First-principles data

crystal & symmetry & functional & static dielectric constant & experimental value \\
\hline
defect chalcopyrite HgAl2S4 & - & r²SCAN & 9.9 & - \\
BaCaF4 & Cmc21, #36 & r2SCAN+rVV10 & 9.1 & - \\
Ba(N3)Cl & P21/m, #11 & r2SCANh & 7.6 & - \\
double perovskite Ba2MnWO6 & - & r2SCAN+U, with HSE06's ε∞ & 30.7 & - \\
Li3GaSiO5 & Pna21, #33 & HSE06 & 6.4 & - \\
ZnAlON & Pca21, #29 & r2SCANh & 8.4 & - \\
yttrium aluminum garnet (Y3Al5O12) & - & r²SCAN & 11.1 & static permittivity 10.8 (garnet, ceramic) \\
X2-Sc2SiO5 & C2/c & r²SCAN & 13.3 & - \\
Mg3FeO4 & Pm-3m & r2SCAN+U, with HSE06's ε∞ & 11.2 & - \\
SnV4O12 & P-1, #2 & r²SCAN & 11.1 & - \\
Cu2ZnGeTeS3 & P1, #1 & r²SCAN & 12.2 & - \\
Sn3WO6 & P1 & r²SCAN & 8.6 & - \\
YInTe2 & R-3m & HSE06 & 24.9 & - \\
CuMoO4-III & P-1 & r2SCAN, with HSE06's ε∞ & 14.8 & - \\
CdS2O3·2H2O & P21/c, #14 & r2SCAN+D4 & 7.4 & - \\
ScGaO3 & P63cm, #185 & r²SCAN & 14.8 & - \\
Sr4Cu2O7 & P21/c, #14 & HSE06 & 13.5 & - \\
BiCdO2Cl & P21/m, #11 & r2SCAN+D4 & 15.1 & - \\
erbium gallium garnet (Er3Ga5O12) & - & HSE06+D3 & 12.0 & - \\
In2SiO5 & C2/c, #15 & PBE0 & 10.8 & - \\
orthorhombic CrVO4 & Cmcm & r2SCAN, with HSE06's ε∞ & 9.0 & - \\
NiMnP2O7 & C2, #5 & r2SCAN+U, with HSE06's ε∞ & 9.8 & - \\
SiSe2 & P21/c, #14 & r2SCAN+D4 & 6.2 & - \\
Co2Mn3O8 & Pmn21, #31 & r2SCAN+U, with PBEsol+U's ε∞ & 14.9 & - \\
Zn2GeO4 & R-3, #148 & HSE06 & 7.2 & static permittivity 7.02 (polycrystal, infrared dispersion analysis) \\
Li4Mn3Fe(BO3)4 & P1, #1 & r2SCAN+U, with HSE06's ε∞ & 7.8 & - \\
Zn2SeS & P-4m2, #115 & r2SCANh & 8.7 & - \\
Mg2Si & Fm-3m & r²SCAN & 19.5 & static permittivity 20 \\
chalcopyrite ZnSiAs2 & I-42d & r2SCANh & 11.8 & - \\
Li7BiO6 & R3, #146 & r2SCANh & 9.7 & - \\
wolframite-type MnMoO4 & P2/c, #13 & r2SCAN+U, with HSE06's ε∞ & 16.8 & MnMoO4 (C2/m): static permittivity 8.5 (ceramic, microwave frequency) \\
MgHgSe2 & Pmn21 & r2SCANh & 12.1 & - \\